First-principles data

Task: estimate the HSE06 hybrid DFT result for Ba<sub>2</sub>ZrPbO<sub>6</sub> in C2/m.
Answer: lattice constant a 10.34 Å, b 5.968 Å, c-axis length 5.985 Å, volumetric mass density 7.380 g/cm3, average nearest-neighbour interatomic distance 2.229 Å and conventional unit cell angle β 125.4 °

Task: estimate the r2SCAN meta-GGA result for Zr<sub>4</sub>RhCu in Cmmm.
Answer: lattice constant a 4.644 Å, b 10.77 Å, c-axis length 4.632 Å, volumetric mass density 7.619 g/cm3, average nearest-neighbour interatomic distance 2.847 Å and average distance between Cu and its 8 nearest neighbours 2.849 Å

Q: What does r2SCAN meta-GGA give for Z-phase NbCrN?
A: The lattice constant a is 3.006 Å, the c-axis length is 7.360 Å, the volumetric mass density is 7.936 g/cm3, the average nearest-neighbour interatomic distance is 2.080 Å and the mean nearest-neighbour (NN) separation for chromium is 2.047 Å.
As measured, it has a = 3.029, c = 7.36 Å (powder X-ray diffraction).

Task: estimate the r2SCAN meta-GGA result for Ta<sub>5</sub>Ru in C2/m.
Answer: lattice constant a 10.33 Å, b 3.247 Å, c-axis length 6.504 Å, volumetric mass density 16.19 g/cm3, average nearest-neighbour interatomic distance 2.782 Å and conventional unit cell angle β 109.0 °

Task: estimate the r2SCAN meta-GGA result for LaPtAuZn<sub>2</sub> in P4/nmm (remark: doubtful).
Answer: lattice constant a 4.263 Å and c-axis length 10.99 Å

Task: estimate the HSE06 hybrid DFT result for CsAuHgTe<sub>2</sub> in Cmme.
Answer: lattice constant a 7.347 Å, b 14.77 Å, c-axis length 7.192 Å, volumetric mass density 6.687 g/cm3, average nearest-neighbour interatomic distance 2.935 Å and average distance between Te and its 3 nearest neighbours 2.785 Å

Q: What does r2SCAN meta-GGA give for ZrNiAuSi<sub>2</sub> in I-4m2?
A: The lattice constant a is 3.850 Å, the c-axis length is 10.30 Å, the volumetric mass density is 8.766 g/cm3, the average nearest-neighbour interatomic distance is 2.461 Å and the average distance between Zr and its 16 nearest neighbours is 3.083 Å.

Q: What does DFT (PBEsol) give for VRh in P4/mmm?
A: The lattice constant a is 2.699 Å, the c-axis length is 3.621 Å, the volumetric mass density is 9.688 g/cm3, the average nearest-neighbour interatomic distance is 2.630 Å and the average distance between V and its 12 nearest neighbours is 2.653 Å.
In the lab, it shows a = 2.749, c = 3.595 Å (diffraction).

Task: estimate the HSE06 hybrid DFT result for tetragonal BaO2 in I4/mmm.
Answer: lattice constant a 3.805 Å, c-axis length 6.857 Å, volumetric mass density 5.665 g/cm3, average nearest-neighbour interatomic distance 1.877 Å and average distance between Ba and its 10 nearest neighbours 2.770 Å
In experiments on it, a = 3.816, c = 6.851 Å (C11, tetragonal) and the density is 5.43 g/cm³ (tetragonal).

Task: estimate the r2SCAN meta-GGA result for Cu<sub>3</sub>AsS<sub>4</sub> in P-43m.
Answer: lattice constant a 5.256 Å, volumetric mass density 4.504 g/cm3, average nearest-neighbour interatomic distance 2.273 Å and average distance between S and its 4 nearest neighbours 2.276 Å
In experiments on Cu3AsS4 (enargite, Pmn21), the density is 4.45 g/cm³.

Task: estimate the r2SCAN meta-GGA result for Pd<sub>2</sub>Te in P6<sub>3</sub>/mmc.
Answer: lattice constant a 3.954 Å, c-axis length 8.654 Å, volumetric mass density 9.651 g/cm3, average nearest-neighbour interatomic distance 2.696 Å and average distance between Te and its 6 nearest neighbours 2.696 Å

Q: What does HSE06+D3 give for Y<sub>2</sub>H<sub>2</sub>ClI<sub>3</sub> in P3m1?
A: The lattice constant a is 3.918 Å, the c-axis length is 15.19 Å, the volumetric mass density is 4.899 g/cm3, the average nearest-neighbour interatomic distance is 2.640 Å and the average distance between Y and its 3 nearest neighbours is 2.262 Å.

Task: estimate the DFT (PBEsol) result for MoSi2-type Au<sub>2</sub>Al.
Answer: lattice constant a 3.331 Å, c-axis length 8.731 Å, volumetric mass density 14.43 g/cm3, average nearest-neighbour interatomic distance 2.724 Å and average distance between Al and its 14 nearest neighbours 2.936 Å

Task: estimate the r2SCAN meta-GGA result for L12 TaCo<sub>3</sub> in Pm-3m.
Answer: lattice constant a 3.602 Å, volumetric mass density 12.71 g/cm3, average nearest-neighbour interatomic distance 2.547 Å and average distance between Ta and its 12 nearest neighbours 2.547 Å
Experimentally, it has a = 3.647 Å (α, Cu3Au type, metastable phase, X-ray diffraction) and a density of 12.25 g/cm³ (α, Cu3Au type, X-ray density, metastable phase, X-ray diffraction).

Q: What does r2SCAN meta-GGA give for WRh2Co in Ama2?
A: The lattice constant a is 4.295 Å, the b is 9.307 Å, the c-axis length is 5.344 Å, the volumetric mass density is 13.95 g/cm3, the average nearest-neighbour interatomic distance is 2.607 Å and the average distance between Rh and its 12 nearest neighbours is 2.668 Å.

Q: What does r²SCAN+D3(BJ) give for 3R-tantalum diselenide?
A: The lattice constant a is 3.450 Å, the c-axis length is 19.30 Å, the volumetric mass density is 8.486 g/cm3, the average nearest-neighbour interatomic distance is 2.593 Å and the average distance between Se and its 3 nearest neighbours is 2.593 Å.
Measurements on TaSe2 (R3m) find a = 3.437 Å (3R) and a density of 8.6 g/cm³ (3R).